Computed values

* Cs<sub>5</sub>P<sub>5</sub>Se<sub>12</sub> [P-4]: r²SCAN0 a 14.160 angstrom, cell length c 7.615 angstrom [expt.: a = 13.968, c = 7.546 Å (292 K, diffraction)]
* K<sub>2</sub>Mn(SO<sub>4</sub>)<sub>2</sub>·2H<sub>2</sub>O [P-1]: HSEsol a 6.493 angstrom, b 7.344 angstrom, cell length c 10.634 angstrom, unit cell angle ∠(b, c) 72.59 degrees, angle between the a and c axes 74.08 degrees, γ 69.03 degrees